Calculated properties

When InVCl₂F₂ (space group No. 123) is calculated with r²SCAN linear response, the magnon band width W_mag (linear-response method) is 25 meV, the paramagnetic Curie temperature θp from linear-response theory is -93 K and the magnon velocity from linear response is 10.2 km s⁻¹. We ran r²SCAN+U on Mg3V2O5 (space group C2/m) and found that its enthalpy of formation is -2.68 eV per atom. We ran r²SCAN+rVV10 on KReO₄ (space group No. 141) and found that its volume per atom is 18.7 Å³ per atom. Experiment gives KReO4 (I41) a volume of 16.84 Å³/atom (diffraction). When Y₃Co₅ (space group No. 63) is calculated with DFT-PBE, the maximum local moment m_max is 1.39 μB, the magnetic polarization J is 0.00 T, the magnitude of the spin polarization at the Fermi level is 0.0 % and the E(lowest non-FM order) − E(FM) is -5 meV per magnetic atom. When Rb₂HgO₂ (space group No. 139) is calculated with DFT-r2SCAN, the calculated direct band gap is 2.62 eV. When Ba₂YBSe₅ (space group No. 2) is calculated with DFT-HSE06, the calculated direct band gap is 2.72 eV. We ran r²SCANh on RbFeZnAs₂ (space group No. 119) and found that its volume per atom is 24.0 Å³ per atom. When Pt₂ZrSi (space group No. 63) is calculated with DFT-r2SCAN, the ρ_calc is 13.13 g cm⁻³, the ΔE vs. competing phases is 0 meV atom⁻¹, the energy of cohesion is 6.57 eV per atom and the density of states at the Fermi level is 0.37 per eV per atom. We ran DFT-r2SCAN on Zr₆Cd₂O (space group No. 225) and found that its volume per atom is 20.0 Å³ per atom. When LiMn₂CrO₆ (space group No. 146) is calculated with DFT-PBE, the enthalpy of formation is -1.85 eV per atom. When KCu₂VS₄ (space group No. 40) is calculated with DFT-PBE, the calculated band gap Eg is 1.08 eV. We ran r²SCAN+U on FeF₃ (space group No. 65) and found that its ρ_calc is 3.02 g cm⁻³. As measured, FeF3 (D0_12, R-3c) has a density of 3.52 g/cm³.